According to PBEsol, K$_{2}$PdS$_{2}$ in Immm has a ΔH$_{f}$ of -0.95 eV atom⁻¹.
According to r2SCAN, CaMn$_{2}$Nb$_{3}$O$_{9}$ in P3c1 has a ΔH$_{f}$ of -2.59 eV atom⁻¹.
According to r²SCAN+rVV10, Nb5Ni4P4 in I4/m has a ΔH$_{f}$ of -0.95 eV atom⁻¹.
At the r2SCAN level, hafnium titanate in P2$_{1}$2$_{1}$2$_{1}$ shows a ΔH$_{f}$ of -3.52 eV atom⁻¹. Measurements on HfTiO4 (orthorhombic alpha-PbO2 type, disordered, Pbcn) find a formation enthalpy of -2034 kJ/mol, or -3.513 eV/atom (powder, 298 K, oxide-melt solution calorimetry with tabulated oxide enthalpies).